Crystal; Space group; System; Functional; Volume [Å³ per atom]; measured
MgHg3Te4; P-43m; -; DFT (PBEsol); 34.2; -
ZrTiGe; P4/nmm; -; PET-OMat-S (machine-learned potential); 18.2; -
CsRbK2BeAs2; R3m; -; hybrid DFT (HSE06); 38.3; -
MgCd3Te4; P3m1; +1% uniaxial strain parallel to [1-100]; MACE-MPA-0 (machine-learned potential); 36.5; -
Ga3AlN4; Amm2; +1.5% uniaxial strain parallel to [001]; GFN1-xTB (tight binding); 12.8; -
SnSTe; C2/m; +1.6% (100) biaxial strain; rVV10; 29.6; -
Ga3AlPAs3; Amm2; -; GFN1-xTB (tight binding); 23.0; -
YPdAg4; F-43m; -; BLYP; 20.7; -
Cs4Cd2Se3S; Cm; -; hybrid DFT (HSE06); 38.4; -
HfTi2Te6; P-31m; -; DFT-LDA; 25.7; -
Ag2Zn3; R-3m; -; hybrid DFT (HSE06); 15.8; -
MgZnSe2; P-4m2; +2.25% biaxial strain in the (001) plane; PET-OMat-S (machine-learned potential); 25.7; -
Ba4BiAsO8; Cmmm; -; DFT (PBEsol); 16.4; -
SrInAlSe4; P4/nbm; -; r²SCAN+D3(BJ)-ATM; 28.4; -
scheelite-type BaMoO4; -; -; SevenNet-0 (machine-learned potential); 17.5; volume 16.67 Å³/atom (298 K, diffraction)
LaNiIn3; I-4m2; -; SevenNet-l3i5 (machine-learned potential); 24.2; -
InGa2AlN2P2; Pm; -; PET-OMAD-S (machine-learned potential); 16.3; -
CaYAuAg; F-43m; -; DFT-LDA; 21.8; -
La2ScIn3Te6; Cm; -; hybrid DFT (HSE06); 35.9; -
As4Te3; R-3m; pressurized to 1.5 GPa; rVV10; 26.6; -
Zr2Ge; P4/nmm; -; hybrid DFT (HSE06); 20.0; -
W3Se4Te2; P-3m1; -; rVV10; 23.1; -
Mg2ZnO3; Cc; -2.4% (001) biaxial strain; DFT (PBEsol); 11.5; -
ZrTaRu2; P4/mmm; -; DFT (PBEsol); 16.2; -
LaYCo; Immm; -; DFT (PBEsol); 24.6; -
cristobalite-type AlPO4; I-4; -1% (001) biaxial strain; DFT (PBEsol); 15.4; unstrained AlPO4 (P3121): volume 12.89 Å³/atom (diffraction)
Ir2PdAl3; P4/mmm; -; DFT (r2SCAN); 13.7; -
YCuS2; Cm; -; PET-MAD-S 1.6 (machine-learned potential); 20.3; YCuS2 (Pnma): volume 21.06 Å³/atom (diffraction)
LaNiN; P4_2/mmc; -; BEEF-vdW; 16.9; -
Rb2PdF5; P4/mmm; -1.2% (100) biaxial strain; DFT (r2SCAN); 18.9; -
SrGe2; R-3m; -; MACE-MPA-0 (machine-learned potential); 26.7; SrGe2 (P-3m1): volume 25.11 Å³/atom (diffraction)
Sr2Cu; Fm-3m; -; MACE-MPA-0 (machine-learned potential); 36.6; -